Computed values

Q: What does r²SCAN give for Sc2AlN3 (space group No. 146)?
A: The bulk modulus K is 155 GPa.

Task: estimate the GGA-PBE result for epsilon-Ag3Sn (space group Pmmn) (+1.6% biaxial strain in the (010) plane).
Answer: d_max from Ag to its first coordination shell 3.111 angstrom and out-of-plane strain ε⊥ for the (010) orientation -1.459 %

Task: estimate the HSE result for Cu2Se (space group R-3m) (on the lattice of Cu2S).
Answer: calculated minimum direct band gap 1.719 eV
Experiment gives unstrained Cu2Se (fluorite, Fm-3m) a band gap of 1.2 eV (300 K, direct, uncertain).

Q: What does GGA-PBE give for Ba2ZrPbO6 (space group No. 123) (P4/mmm order with 67% unlike pairs)?
A: The atomic volume is 16 A^3/atom.

Task: estimate the GGA-PBE result for PbSc2NbO6 (space group R32).
Answer: mass density 6.061 g/cc, average nearest-neighbor distance 2.022 angstrom, lattice parameter a 5.720 angstrom, unit-cell parameter c 14.10 angstrom and average of the 3 shortest interatomic distances from the Pb site 2.412 angstrom

Task: estimate the GGA-PBEsol result for V2N (space group P-31m) (on the lattice of Ta2N).
Answer: average nearest-neighbor distance 2.118 angstrom and average of the 3 shortest interatomic distances from the V site 2.127 angstrom

Task: estimate the r²SCAN result for Al2Te3 (space group No. 9).
Answer: calculated bandgap energy 1.6 eV
Measurements on Al2Te3 (phase not stated) find a band gap of 2.5 eV.

Task: estimate the GGA-PBEsol result for příbramite (CuSbSe2) (+3% biaxial strain in the (001) plane, other dimensions held).
Answer: CBM effective mass 0.32 mₑ

Task: estimate the GGA-PBEsol result for hexagonal Na3Sb (+2% uniaxial strain along [1-100]).
Answer: avg. transverse strain εT -0.404 %

Task: estimate the SevenNet-0 (machine-learned potential) result for Hg2PI (space group No. 156).
Answer: formation energy 0.1 eV/atom

Q: What does GGA-PBEsol give for layered hexagonal AlN (space group P63/mmc)?
A: The Voigt–Reuss–Hill shear modulus is 123.8 GPa, the polycrystalline Young's modulus (Hill) is 311.7 GPa, the E − EWZ is 91.58 meV per atom, the VRH Poisson's ratio is 0.258 and the aggregate compressional wave velocity VP is 10.44 km/s.
Measurements on AlN (P63mc) find a shear modulus of 127 GPa (ceramic, hot pressed, 1% porosity), a Young's modulus of 320 GPa (ceramic, hot isostatically pressed) and a longitudinal speed of sound of 11 km/s. Measurements on AlN (hexagonal, P63mc) find a Poisson's ratio of 0.25 (ceramic).

Q: What does r²SCAN give for WPO5 (space group No. 62) (remark: doubtful: it includes the strain energy of another functional's geometry)?
A: The formation energy is -2.3 eV/atom.

Q: What does GGA-PBEsol give for RbYCdN2 (space group No. 16) (-2.4% biaxial strain in the (100) plane)?
A: The CBM effective mass is 0.31 mₑ.

Task: estimate the GGA-PBEsol result for RbCdF3 (space group No. 221) (on the lattice of RbZnF3).
Answer: frequency of the lowest Γ-point optical mode (negative values denote imaginary frequencies) -86.24 cm^-1, average high-frequency dielectric constant 2.610, n_avg (long-wavelength limit, mean over directions) 1.615 and optical anisotropy Δn (ne − no) 0.000

Q: What does rev-vdW-DF2 give for h-BN (-0.75% biaxial strain in the (0001) plane) (remark: without LO-TO splitting)?
A: The highest phonon wavenumber at q = 0 (without LO–TO splitting) is 1387 cm^-1.
When unstrained BN (hexagonal, P63/mmc) is measured, the highest zone-centre phonon is 1370 cm⁻¹ (Lorentz oscillator parameters from literature infrared data).

Task: estimate the GW (G0W0 from PBE) result for K2SnCl6 (space group Fm-3m) (+1.2% uniaxial strain along [110]).
Answer: calculated minimum direct band gap 4.675 eV